Relaxed structures from a DFT study of interstitial As in Sb2S3 (Pnma)

They can include metastable forms and reference structures, such as a clean host or a free molecule. Learned potentials proposed many of the starting structures, and made any amorphous part.

A periodic cell (AsS36Sb24, charge -3), relaxed in r2SCAN+rVV10 with forces of up to 0.11 eV/Å left:
61
Lattice="0 0 -11.2231 0 -11.4668 0 -11.522 0 0" pbc="T T T"
S -4.572 -4.735 -11.2
S -8.071 -4.649 -11.218
Sb -7.703 -10.28 -11.054
Sb -1.857 -6.924 -10.479
S -1.292 -1.115 -10.47
Sb -5.68 -7.032 -10.374
Sb -9.519 -6.896 -10.375
S -6.053 -1.661 -10.166
S -9.484 -1.537 -10.158
S -1.876 -9.153 -9.458
Sb -3.948 -2.778 -9.432
S -5.812 -9.449 -9.316
S -9.573 -9.255 -9.31
Sb -11.459 -2.462 -8.972
Sb -7.809 -2.78 -8.752
S -3.87 -6.365 -8.646
S -7.674 -6.32 -8.588
S -0.018 -6.211 -8.644
S -3.778 -0.611 -7.617
S -7.691 -0.614 -7.471
S -11.493 -0.463 -7.446
Sb -7.686 -8.392 -7.183
Sb -11.505 -8.247 -7.152
Sb -3.829 -8.365 -7.116
S -5.702 -3.471 -6.681
S -1.875 -3.464 -6.62
S -9.63 -3.406 -6.638
S -5.736 -7.259 -5.892
S -9.578 -7.222 -5.877
S -1.936 -7.15 -5.889
Sb -5.681 -1.154 -5.809
Sb -1.972 -1.122 -5.841
Sb -9.559 -1.134 -5.635
Sb -7.565 -4.503 -4.869
Sb 0.001 -4.472 -4.867
Sb -3.724 -4.456 -4.801
S -7.694 -10.069 -4.49
S -3.864 -9.982 -4.468
S -0.085 -9.953 -4.524
S -11.395 -2.174 -4.031
S -7.621 -2.187 -4.036
S -3.843 -2.139 -4.015
Sb -5.8 -8.882 -3.266
Sb -1.932 -8.742 -3.268
Sb -9.622 -8.979 -3.203
S -9.553 -5.195 -3.133
S -5.73 -5.122 -3.135
S -1.905 -4.877 -3.01
S -9.656 -11.019 -1.758
S -1.883 -10.787 -1.79
S -5.794 -10.909 -1.728
Sb -1.45 -2.624 -1.584
Sb -9.6 -3.373 -1.383
Sb -5.968 -3.225 -1.342
S -3.86 -7.999 -0.986
S 0 -7.854 -1.049
S -7.769 -8.078 -0.947
As -3.773 -1.831 -0.664
S -0.089 -4.323 -0.241
Sb -3.858 -10.413 -0.071
Sb -0.003 -10.21 -0.012

A periodic cell (AsS36Sb24, charge -3), relaxed in r2SCAN+rVV10 with forces of up to 0.15 eV/Å left:
61
Lattice="0 0 -11.2231 0 -11.4668 0 -11.522 0 0" pbc="T T T"
S -0.43 -4.583 -11.129
Sb -9.515 -6.966 -10.442
Sb -5.739 -6.942 -10.425
Sb -1.836 -6.873 -10.448
S -5.708 -1.584 -10.215
S -1.891 -1.501 -10.206
S -9.633 -1.536 -10.12
S -9.671 -9.249 -9.491
S -5.77 -9.227 -9.379
S -1.988 -9.238 -9.31
Sb -3.845 -2.657 -8.86
S -7.745 -6.355 -8.65
S -0.037 -6.357 -8.663
Sb -7.679 -2.752 -8.71
Sb -0.092 -2.689 -8.718
S -3.923 -6.263 -8.636
S -7.556 -0.55 -7.583
S -11.517 -0.495 -7.498
S -3.826 -0.51 -7.521
Sb -0.197 -8.485 -7.331
Sb -3.881 -8.361 -7.336
Sb -7.613 -8.51 -7.126
S -9.574 -3.371 -6.765
S -5.699 -3.401 -6.836
S -1.794 -3.392 -6.648
S -9.617 -7.283 -6.042
S -1.972 -7.255 -5.976
S -5.814 -7.275 -5.933
Sb -5.772 -1.146 -5.754
Sb -9.561 -1.135 -5.716
Sb -1.977 -1.138 -5.721
Sb -7.479 -4.693 -4.858
Sb -3.648 -4.599 -4.755
S -7.641 -10.116 -4.737
S -0.196 -9.908 -4.658
S -3.946 -10.117 -4.589
Sb -11.255 -5.44 -4.266
S -7.675 -2.324 -4.054
S -3.773 -2.256 -4.021
S -11.411 -1.514 -3.89
Sb -10.082 -8.119 -3.691
Sb -5.908 -8.99 -3.461
Sb -2.083 -8.921 -3.42
S -5.615 -5.183 -3.179
S -8.973 -5.632 -3.097
S -2.051 -5.324 -2.935
As -11.076 -3.154 -2.462
S -5.871 -10.987 -1.801
S -2.012 -10.964 -1.813
S -9.699 -10.92 -1.727
Sb -5.709 -3.209 -1.217
Sb -1.951 -3.163 -1.165
Sb -8.875 -2.112 -1.225
S -3.939 -8.059 -0.98
S -0.105 -8.05 -0.957
S -7.735 -8.072 -0.922
S -7.708 -4.319 -0.338
Sb -0.088 -10.365 -0.069
Sb -3.968 -10.333 -0.094
Sb -7.826 -10.353 -0.032
S -4.079 -4.561 -0.044

A periodic cell (AsS72Sb48, charge -1), relaxed in r2SCAN+rVV10:
121
Lattice="0 11.4668 -11.2231 0 -11.4668 -11.2231 -11.522 0 -11.2231" pbc="T T T"
Sb -9.662 -1.174 -28.1
S -11.443 1.566 -27.148
S -7.723 1.444 -27.013
S -7.713 -2.287 -26.341
Sb -9.643 2.595 -25.835
S -9.624 -5.223 -25.578
S -9.655 6.266 -25.512
S -5.881 0.55 -24.174
S -9.612 0.587 -24.205
Sb -9.649 -3.219 -24.026
Sb -5.806 -3.168 -24.028
S -7.757 3.502 -23.378
S -11.514 -4.358 -22.754
S -7.716 -4.282 -22.764
S -7.7 7.191 -22.781
Sb -7.765 1.224 -22.413
Sb -3.984 1.237 -22.414
Sb -9.841 -6.834 -21.655
Sb -9.694 4.562 -21.669
Sb -5.885 4.619 -21.664
Sb -5.976 -6.818 -21.521
S -9.629 -1.431 -21.39
S -5.809 -1.417 -21.374
S -1.971 -1.429 -21.366
S -9.649 10.012 -21.378
S -5.827 2.345 -20.684
S -9.814 -9.057 -20.572
S -2.076 2.336 -20.643
S -9.609 2.363 -20.582
Sb -11.516 -2.565 -20.103
Sb -7.716 -2.513 -20.119
Sb -3.888 -2.533 -20.124
Sb -7.722 8.918 -20.098
S -3.929 -6.238 -19.889
S -7.793 -6.142 -19.865
S -7.733 5.285 -19.895
S -3.982 5.27 -19.855
S -7.708 -0.514 -18.568
S -3.887 -0.528 -18.573
S -0.062 -0.535 -18.604
S -7.717 10.967 -18.625
Sb -7.781 -8.234 -18.4
Sb -7.785 3.233 -18.422
Sb -3.959 3.262 -18.304
Sb -0.114 3.253 -18.301
S -1.95 -3.48 -17.874
S -9.609 8.026 -17.899
S -5.786 8.041 -17.857
S -5.822 -3.467 -17.839
S -9.621 -3.439 -17.775
S -1.994 -7.262 -17.155
S -9.697 4.277 -17.163
S -5.851 -7.207 -17.12
S -9.712 -7.044 -17.132
S -5.871 4.342 -17.058
S -2.057 4.37 -17.09
Sb -5.801 10.3 -16.866
Sb -9.621 -1.16 -16.819
Sb -5.761 -1.211 -16.828
Sb -1.947 -1.238 -16.822
Sb -3.878 -4.7 -16.15
Sb -0.02 -4.654 -16.147
Sb -7.722 -4.57 -16.056
Sb -7.697 6.909 -16.101
Sb -3.864 6.917 -16.052
S -3.918 -10.05 -15.725
S -7.815 1.44 -15.738
S -4.027 1.516 -15.688
S -3.854 -2.451 -15.163
S -0.019 -2.389 -15.169
S -3.881 9.198 -15.088
S -7.705 -2.313 -15.04
Sb -5.83 -8.912 -14.507
Sb -2.01 -8.908 -14.526
Sb -9.718 2.559 -14.531
S -1.929 -5.308 -14.392
Sb -5.925 2.598 -14.446
Sb -2.095 2.585 -14.389
S -5.771 -5.241 -14.333
S -5.802 6.277 -14.32
S -1.975 6.28 -14.291
As -1.381 0.168 -13.517
S -1.996 -10.895 -12.938
S -3.391 -0.523 -12.892
S -9.784 0.582 -12.916
S -6.208 0.591 -12.854
Sb -1.945 -3.282 -12.82
Sb -9.644 -3.172 -12.78
Sb -5.768 -3.197 -12.829
Sb -1.979 8.3 -12.775
S -3.826 3.166 -12.349
S -3.94 -7.995 -12.218
S -0.05 3.429 -12.153
S -0.132 -7.946 -12.131
S -7.888 3.531 -12.089
S -3.854 -4.325 -11.556
S -3.905 7.198 -11.526
S -0.056 7.191 -11.525
Sb -0.059 1.077 -11.313
Sb -0.213 -10.226 -11.161
Sb -4.282 0.997 -11.161
Sb -8.022 1.257 -11.131
Sb -1.993 4.464 -10.444
Sb -2.079 -6.836 -10.347
S -5.769 -1.493 -10.181
S -1.877 -1.526 -10.165
S -2.009 2.263 -9.38
S -6.001 2.412 -9.293
Sb -3.838 -2.557 -8.888
Sb -0.045 8.901 -8.895
S -0.131 5.208 -8.708
S -0.192 -6.156 -8.635
S -3.861 -0.515 -7.4
S -0.004 -0.531 -7.359
Sb -0.105 3.133 -7.27
Sb -3.935 3.167 -7.245
S -1.946 -3.426 -6.607
Sb -1.942 -1.165 -5.629
Sb -0.023 -4.548 -4.816
S -0.082 1.415 -4.533
S -0.049 -2.271 -3.839

A periodic cell (AsS36Sb24, charge +1), relaxed in r2SCAN+rVV10:
61
Lattice="0 0 -11.2231 0 -11.4668 0 -11.522 0 0" pbc="T T T"
Sb -7.716 -10.242 -11.183
Sb -11.514 -10.262 -11.147
Sb -3.885 -10.19 -11.129
Sb -5.786 -6.76 -10.503
Sb -1.919 -6.751 -10.466
Sb -9.585 -6.818 -10.373
S -5.77 -1.429 -10.201
S -1.874 -1.434 -10.205
S -9.601 -1.446 -10.13
S -9.589 -9.108 -9.449
S -5.752 -9.036 -9.436
S -1.98 -8.999 -9.375
Sb -3.818 -2.83 -9.369
Sb -11.512 -2.602 -8.951
S -3.88 -5.755 -8.89
Sb -7.648 -2.562 -8.919
S -11.507 -6.195 -8.661
S -7.672 -6.201 -8.663
Sb -3.884 -7.97 -7.445
S -0.011 -0.611 -7.357
S -7.654 -0.545 -7.354
S -3.862 -0.588 -7.253
Sb -7.678 -8.265 -7.131
Sb -0.004 -8.229 -7.132
S -1.879 -3.67 -6.589
S -9.568 -3.495 -6.6
S -5.709 -3.466 -6.566
As -2.904 -10.213 -6.282
S -9.581 -7.151 -5.871
S -1.941 -7.173 -5.898
S -5.77 -7.238 -5.835
Sb -9.591 -1.203 -5.689
Sb -1.839 -1.404 -5.582
Sb -5.795 -1.227 -5.552
Sb -11.468 -4.669 -4.869
Sb -3.806 -4.627 -4.864
Sb -7.641 -4.611 -4.841
S -7.742 -10.009 -4.478
S -0.006 -9.986 -4.471
S -3.855 -10.248 -4.239
S -11.457 -2.385 -3.864
S -3.818 -2.38 -3.804
S -7.677 -2.336 -3.836
Sb -9.639 -8.887 -3.235
Sb -5.904 -8.847 -3.206
Sb -1.834 -8.89 -3.064
S -9.539 -5.246 -3.058
S -1.883 -5.223 -3.07
S -5.751 -5.21 -3.047
S -9.628 -10.918 -1.665
S -5.76 -10.876 -1.704
Sb -5.822 -3.094 -1.713
Sb -1.792 -3.111 -1.723
S -1.897 -10.922 -1.636
Sb -9.557 -3.229 -1.559
S -7.681 -7.993 -0.989
S -3.832 -7.952 -0.967
S -0.04 -8.012 -0.982
S -3.796 -4.141 -0.408
S -11.484 -4.291 -0.314
S -7.634 -4.264 -0.27

A periodic cell (AsS72Sb48, charge +3), relaxed in r2SCAN+rVV10:
121
Lattice="0 11.4668 -11.2231 0 -11.4668 -11.2231 -11.522 0 -11.2231" pbc="T T T"
S -11.521 -0.75 -29.612
Sb -9.515 -1.246 -27.876
Sb -11.521 -4.61 -27.215
S -7.698 1.478 -27.007
S -7.631 -2.324 -26.259
Sb -9.623 2.561 -25.724
S -9.563 -5.247 -25.503
S -9.604 6.261 -25.541
S -5.769 0.518 -24.254
S -9.621 0.507 -24.247
Sb -9.587 -3.202 -23.971
Sb -5.722 -3.202 -23.952
S -7.686 3.415 -23.474
S -7.661 -4.304 -22.708
S -7.731 7.191 -22.704
Sb -7.728 1.132 -22.507
Sb -3.942 1.194 -22.491
Sb -5.749 4.542 -21.779
Sb -9.606 -6.86 -21.67
Sb -9.602 4.554 -21.727
S -9.594 -1.448 -21.405
S -5.731 -1.45 -21.344
S -1.813 -1.483 -21.304
S -9.715 9.981 -21.305
Sb -0.012 0.606 -20.776
S -5.706 2.238 -20.801
S -9.541 -9.152 -20.678
S -9.593 2.282 -20.722
S -2.001 2.312 -20.666
Sb -11.518 -2.541 -20.144
Sb -7.678 -2.548 -20.121
S -7.721 -6.282 -19.98
S -3.903 -6.285 -19.995
Sb -3.879 -2.527 -19.972
S -7.633 5.184 -19.999
S -3.82 5.186 -19.983
Sb -11.518 8.704 -20.011
Sb -7.638 8.946 -19.967
S -11.521 -0.51 -18.631
S -7.694 -0.512 -18.607
S -3.802 -0.496 -18.524
Sb -7.621 3.191 -18.46
S -7.724 10.979 -18.523
Sb -7.699 -8.277 -18.353
Sb -3.833 3.196 -18.356
Sb -0.002 3.276 -18.289
S -5.731 -3.409 -17.874
S -5.792 8.063 -17.875
S -9.606 -3.428 -17.83
S -1.949 -3.483 -17.724
S -9.575 7.985 -17.726
S -1.965 -7.193 -17.24
S -5.788 -7.131 -17.172
S -9.566 4.275 -17.243
S -5.746 4.347 -17.175
S -9.591 -7.109 -17.116
S -1.94 4.357 -17.116
Sb -9.614 -1.152 -16.865
Sb -5.81 -1.159 -16.853
Sb -5.705 10.314 -16.854
Sb -2.002 -1.248 -16.651
Sb -7.705 -4.552 -16.001
Sb -3.866 -4.604 -16.008
Sb -7.649 6.865 -16.013
Sb -3.815 6.917 -16.007
S -3.889 -10.016 -15.843
S -7.643 1.457 -15.846
S -3.839 1.476 -15.785
S -0.006 1.479 -15.802
S -7.682 -2.268 -15.077
S -3.842 9.201 -15.079
S -0.001 -2.355 -14.987
S -3.889 -2.325 -15.036
Sb -1.965 -8.764 -14.812
Sb -9.57 2.708 -14.816
Sb -5.783 -8.895 -14.529
Sb -5.754 2.574 -14.527
Sb -1.918 2.559 -14.505
S -5.803 -5.222 -14.258
S -1.956 -5.249 -14.276
S -5.716 6.246 -14.261
S -1.919 6.263 -14.321
S -1.814 -10.909 -13.28
S -9.706 0.563 -13.281
S -5.766 0.52 -13.031
S -1.914 0.508 -13.023
Sb -9.624 -3.202 -12.796
Sb -1.91 8.267 -12.8
Sb -5.81 -3.201 -12.726
Sb -1.943 -3.201 -12.748
S -0.007 -7.978 -12.471
S -3.808 -8.034 -12.273
S -7.726 3.439 -12.274
S -3.853 3.418 -12.251
As -0.001 -10.163 -12.206
S -0.008 3.424 -12.229
S -3.865 -4.299 -11.484
S -0.002 -4.307 -11.52
S -0.005 7.146 -11.535
S -3.798 7.193 -11.485
Sb -3.816 1.135 -11.287
Sb -7.599 1.201 -11.267
Sb -0.01 1.153 -11.245
Sb -5.797 4.545 -10.561
Sb -1.939 -6.872 -10.456
Sb -1.945 4.556 -10.496
S -1.922 -1.445 -10.184
S -5.788 -1.445 -10.119
S -5.832 2.244 -9.579
S -1.942 2.282 -9.497
Sb -3.836 -2.542 -8.901
S -0.008 5.206 -8.753
S -0.009 -6.241 -8.709
S -3.829 -0.508 -7.385
Sb -0.003 3.134 -7.309
Sb -3.904 3.188 -7.235
S -1.914 -3.425 -6.608
Sb -1.897 -1.149 -5.645
Sb 0.001 -4.507 -4.913
S -0.004 1.573 -4.763
S -0.001 -2.28 -3.868

A periodic cell (AsS36Sb24, charge +3), relaxed in r2SCAN+rVV10 with forces of up to 0.15 eV/Å left:
61
Lattice="0 0 -11.2231 0 -11.4668 0 -11.522 0 0" pbc="T T T"
Sb -7.654 -10.371 -11.216
Sb -0.043 -10.314 -11.051
Sb -9.583 -6.942 -10.473
Sb -1.887 -6.92 -10.488
Sb -5.632 -6.857 -10.37
S -9.621 -1.52 -10.159
S -5.79 -1.495 -10.159
S -1.928 -1.48 -10.195
S -9.554 -9.219 -9.471
S -1.853 -9.18 -9.443
S -5.826 -9.137 -9.365
Sb -3.863 -2.552 -8.954
Sb -7.611 -2.617 -8.765
Sb -0.084 -2.587 -8.821
S -11.477 -6.273 -8.744
S -3.776 -6.289 -8.713
S -7.674 -6.243 -8.669
Sb -7.421 -8.363 -7.392
S -3.832 -0.553 -7.397
S -7.724 -0.531 -7.407
S -0.007 -0.528 -7.413
Sb -0.004 -8.302 -7.235
Sb -3.727 -8.35 -7.087
S -5.762 -3.398 -6.7
S -9.649 -3.434 -6.609
S -1.91 -3.415 -6.623
S -5.655 -7.249 -5.957
S -9.614 -7.025 -6.001
S -1.856 -7.16 -5.928
Sb -5.804 -1.174 -5.605
Sb -9.621 -1.146 -5.602
Sb -1.981 -1.07 -5.646
Sb -7.591 -4.564 -4.964
Sb -0.18 -4.285 -5.02
Sb -3.886 -4.597 -4.724
S -3.795 -10.028 -4.586
S -11.499 -10.071 -4.506
S -7.657 -9.994 -4.55
As -10.507 -6.832 -3.96
S -7.696 -2.326 -3.934
S -3.868 -2.259 -3.906
S -11.52 -2.191 -3.84
Sb -1.863 -8.957 -3.301
Sb -5.71 -8.931 -3.277
Sb -9.475 -9.232 -3.064
S -5.762 -5.214 -3.104
S -1.973 -5.16 -3.122
S -9.14 -5.458 -2.955
S -5.694 -11.005 -1.796
S -1.925 -10.98 -1.741
S -9.583 -11.184 -1.648
Sb -5.784 -3.179 -1.552
Sb -1.921 -3.167 -1.557
S -7.752 -8.182 -1.159
Sb -9.592 -2.97 -1.082
S -11.479 -8.118 -0.976
S -3.87 -8.065 -0.917
S -11.512 -4.368 -0.345
S -3.851 -4.289 -0.324
S -7.652 -4.325 -0.242
Sb -3.802 -10.414 -0.131

A periodic cell (AsS72Sb48, charge +3), relaxed in r2SCAN+rVV10:
121
Lattice="0 11.4668 -11.2231 0 -11.4668 -11.2231 -11.522 0 -11.2231" pbc="T T T"
Sb -11.456 3.174 -29.569
Sb -9.582 -1.192 -28.02
S -11.469 1.438 -26.969
S -7.665 1.422 -26.982
S -7.676 -2.37 -26.33
S -11.513 -2.221 -26.225
Sb -9.567 2.563 -25.752
S -9.586 6.236 -25.533
S -9.144 -5.504 -25.379
S -9.568 0.546 -24.174
S -5.744 0.499 -24.213
Sb -5.757 -3.185 -24.037
Sb -9.586 -2.926 -23.534
S -11.472 -8.137 -23.435
S -11.492 3.446 -23.388
S -7.627 3.455 -23.376
S -11.503 -4.34 -22.776
S -7.65 -4.293 -22.721
S -7.683 7.142 -22.708
Sb -3.796 1.097 -22.533
Sb -7.703 1.161 -22.469
Sb -9.59 -6.95 -21.676
Sb -9.55 4.553 -21.677
Sb -5.678 4.578 -21.646
S -9.586 -1.505 -21.381
S -1.895 -1.433 -21.414
S -9.598 10.003 -21.352
S -5.728 -1.467 -21.35
S -9.562 -9.236 -20.703
S -9.566 2.298 -20.65
S -1.851 2.263 -20.685
S -5.756 2.346 -20.513
Sb -3.809 -2.554 -20.2
Sb -11.509 8.925 -20.11
Sb -7.678 8.893 -20.104
Sb -7.567 -2.595 -19.953
S -11.444 -6.286 -19.924
S -7.671 -6.292 -19.917
S -3.888 -6.281 -19.933
S -7.664 5.226 -19.874
S -3.723 5.193 -19.899
S -3.793 -0.555 -18.591
S -11.482 -0.515 -18.622
S -7.695 -0.502 -18.608
S -0.006 -0.52 -18.574
Sb -7.422 3.089 -18.633
S -7.688 10.903 -18.569
Sb -7.654 -8.296 -18.361
Sb -3.699 3.155 -18.336
S -5.781 -3.404 -17.872
S -9.582 -3.426 -17.823
S -1.942 -3.431 -17.783
S -9.662 7.999 -17.797
S -5.721 8.008 -17.833
S -9.656 4.427 -17.252
S -1.962 -7.19 -17.157
S -5.652 4.208 -17.17
S -9.55 -7.178 -17.096
S -5.762 -7.183 -17.099
S -1.811 4.311 -17.097
Sb -1.937 -1.075 -16.856
Sb -9.592 -1.159 -16.822
Sb -5.739 -1.181 -16.796
Sb -5.774 10.271 -16.822
Sb -0.207 -4.3 -16.202
Sb -7.71 -4.549 -16.06
Sb -7.549 6.855 -16.129
Sb -11.506 -4.559 -16.034
Sb -3.783 6.89 -16.048
Sb -3.939 -4.599 -15.914
S -3.841 -10.037 -15.792
S -3.769 1.445 -15.758
S -7.671 1.457 -15.746
As -10.519 4.641 -15.206
S -11.505 -2.288 -15.073
S -7.673 -2.278 -15.085
S -3.891 -2.271 -15.076
S -3.79 9.17 -15.098
Sb -1.905 -8.959 -14.515
Sb -5.747 -8.939 -14.521
Sb -5.734 2.534 -14.461
Sb -1.883 2.543 -14.482
S -1.996 -5.172 -14.306
Sb -9.535 2.207 -14.286
S -5.68 6.246 -14.347
S -1.895 6.243 -14.296
S -5.799 -5.224 -14.247
S -1.961 -10.968 -12.956
S -5.693 0.47 -12.989
S -1.865 0.509 -12.96
S -9.606 0.257 -12.878
Sb -9.603 -3.228 -12.76
Sb -1.898 8.283 -12.788
Sb -5.775 -3.182 -12.709
Sb -1.927 -3.174 -12.742
S -7.75 3.279 -12.372
S -3.816 3.405 -12.214
S -3.87 -8.033 -12.121
S -3.842 -4.293 -11.485
S -3.845 7.19 -11.534
S 0.001 7.153 -11.513
Sb -3.829 1.128 -11.255
Sb -7.617 1.094 -11.195
Sb -0.01 1.169 -11.184
Sb -0.002 -10.315 -11.053
Sb -1.884 4.553 -10.495
Sb -1.891 -6.915 -10.412
Sb -5.706 4.56 -10.395
S -5.784 -1.466 -10.149
S -1.914 -1.49 -10.131
S -5.78 2.253 -9.518
S -1.9 2.311 -9.435
Sb -3.847 -2.558 -8.872
Sb -0.072 -2.595 -8.764
S -0.015 5.215 -8.716
S -3.852 -0.524 -7.37
Sb -0.089 3.173 -7.276
Sb -3.871 3.156 -7.132
S -1.87 -3.413 -6.661
Sb -1.932 -1.153 -5.635
S -0.018 1.393 -4.515

A periodic cell (AsS36Sb24, charge +3), relaxed in r2SCAN+rVV10 with forces of up to 0.11 eV/Å left:
61
Lattice="0 0 -11.2231 0 -11.4668 0 -11.522 0 0" pbc="T T T"
Sb -7.692 -10.224 -11.199
Sb -1.907 -6.666 -10.569
Sb -9.57 -6.885 -10.535
Sb -5.776 -6.884 -10.539
S -9.618 -1.567 -10.081
S -5.785 -1.557 -10.092
S -1.976 -1.585 -10.109
S -1.923 -8.865 -9.564
S -9.612 -9.132 -9.503
S -5.751 -9.132 -9.509
Sb -7.691 -2.689 -8.854
S -7.676 -6.219 -8.758
S -11.499 -6.139 -8.768
S -3.856 -6.138 -8.769
Sb -11.404 -2.831 -8.78
Sb -3.996 -2.835 -8.812
As -1.942 -11.393 -8.584
S -3.781 -0.676 -7.4
S -7.684 -0.583 -7.36
S -0.091 -0.65 -7.412
Sb -11.516 -8.158 -7.243
Sb -7.667 -8.229 -7.247
Sb -3.815 -8.154 -7.249
S -9.678 -3.425 -6.674
S -5.7 -3.433 -6.644
S -1.915 -3.518 -6.491
S -9.574 -7.136 -5.935
S -5.756 -7.138 -5.933
S -1.904 -7.094 -5.925
Sb -9.469 -1.206 -5.558
Sb -5.898 -1.212 -5.556
Sb -1.922 -1.341 -5.28
Sb -11.507 -4.64 -4.849
Sb -3.832 -4.637 -4.85
Sb -7.663 -4.692 -4.685
S -7.707 -10.09 -4.608
S -3.866 -10.028 -4.644
S -0.021 -10.021 -4.648
S -7.697 -2.226 -3.959
S -11.508 -2.334 -3.825
S -3.841 -2.341 -3.814
Sb -9.629 -8.943 -3.375
Sb -5.769 -8.943 -3.38
Sb -1.94 -8.926 -3.387
S -1.91 -5.244 -3.089
S -9.546 -5.124 -3.033
S -5.795 -5.121 -3.033
S -9.632 -10.931 -1.774
S -5.745 -10.927 -1.772
S -1.924 -10.943 -1.839
Sb -1.892 -3.176 -1.716
Sb -9.547 -3.082 -1.379
Sb -5.785 -3.067 -1.387
S -3.838 -7.937 -1.096
S -0.006 -7.943 -1.092
S -7.684 -7.999 -1.026
S -11.489 -4.238 -0.326
S -3.825 -4.195 -0.314
S -7.655 -4.313 -0.226
Sb -3.859 -10.196 -0.141
Sb 0 -10.205 -0.142

A periodic cell (AsS36Sb24, charge +5), relaxed in r2SCAN+rVV10 with forces of up to 0.15 eV/Å left:
61
Lattice="0 0 -11.2231 0 -11.4668 0 -11.522 0 0" pbc="T T T"
Sb -7.693 -10.243 -11.211
Sb -0.023 -10.246 -11.208
Sb -9.621 -6.892 -10.57
Sb -5.837 -6.744 -10.525
Sb -1.859 -6.742 -10.526
S -5.682 -1.687 -10.272
S -2.072 -1.659 -10.243
S -9.606 -1.516 -10.079
As -3.878 -0.481 -9.806
S -5.622 -9.079 -9.641
S -2.079 -9.086 -9.649
S -9.609 -9.135 -9.477
S -7.663 -6.252 -8.734
S -0.036 -6.252 -8.731
S -3.845 -6.129 -8.679
Sb -11.448 -2.65 -8.686
Sb -7.764 -2.656 -8.709
Sb -3.836 -3.301 -8.384
S -3.865 -0.56 -7.579
S -7.617 -0.521 -7.417
S -0.074 -0.508 -7.414
Sb -11.517 -8.279 -7.242
Sb -7.674 -8.271 -7.242
Sb -3.832 -8.214 -7.055
S -9.624 -3.358 -6.848
S -1.953 -3.528 -6.653
S -5.714 -3.54 -6.633
S -9.597 -7.268 -5.97
S -5.788 -7.16 -5.868
S -1.867 -7.168 -5.862
Sb -9.604 -1.087 -5.729
Sb -5.882 -1.245 -5.587
Sb -1.794 -1.241 -5.563
S -3.86 -9.972 -4.665
Sb -11.449 -4.704 -4.675
Sb -7.715 -4.714 -4.678
Sb -3.817 -4.669 -4.678
S -0.062 -10.126 -4.55
S -7.66 -10.137 -4.544
S -7.698 -2.278 -4.051
S -11.506 -2.267 -4.033
S -3.832 -2.372 -3.815
Sb -5.786 -8.866 -3.434
Sb -1.937 -8.854 -3.435
Sb -9.623 -9.028 -3.306
S -5.846 -5.237 -3.049
S -1.799 -5.242 -3.041
S -9.59 -5.124 -3.001
S -9.613 -10.965 -1.712
S -5.626 -10.855 -1.688
S -2.069 -10.851 -1.686
Sb -5.7 -3.102 -1.608
Sb -1.913 -3.121 -1.58
S -3.837 -7.601 -1.257
Sb -9.58 -2.986 -1.224
S -7.7 -7.972 -1
S 0 -7.976 -0.999
S -3.817 -4.313 -0.475
Sb -3.852 -9.761 -0.266
S -11.507 -4.241 -0.259
S -7.628 -4.207 -0.272
